Simulation summary

Crystal  Symmetry  System  Theory  Calculated E_g [eV]  lab value
In2Ga4SeS5  Cm  +5.4% shear strain between [010] and [100]  CAM-B3LYP  4.61  -
BaMgYTaO₆  F4̄3m, #216  -  sX-LDA  4.32  -
Hf₄ZrSe₁₀  -  freestanding sheet, in-plane ε_xx = ε_yy = +0.75%  HSE06 hybrid DFT  1.46  -
C₂₆H₂₀N₂O₄S₄  C2/c, #15  -  HSE06+D3(BJ)  1.61  -
Mo16AgAu  C2/m  on the lattice of Ta16AgAu  HSE06 hybrid DFT  0.00  -
Cd₆S₄SeTe  Cm, #8  -  BEEF-vdW  0.40  -
Ti₂ZnN MAX phase  -  -  HSE06 hybrid DFT  0.00  -
Ni₅Ag₃In₄  P3m1, #156  +4.5% strain along the [112̄0] axis, no transverse cell relaxation  r2SCAN meta-GGA  0.00  -
CdIn₅Zn₂  I4/mmm, #139  -  DFT (PBEsol)  0.00  -
V₃Se₄Te₂  P3m1, #156  -  HSE06+D3(BJ)  0.00  -
antiferrodistortive SrTiO₃  -  ε_biax = -3% in the (001) plane, all other strains zero  DFT (PBEsol)  2.17  unstrained SrTiO3 (perovskite, I4/mcm): band gap = 3.22 eV (single crystal, 8 K, photoluminescence)
ZrSnS₄  P4̄m2, #115  under uniaxial strain of -1% in the [001] direction  vdW-DF2  0.91  -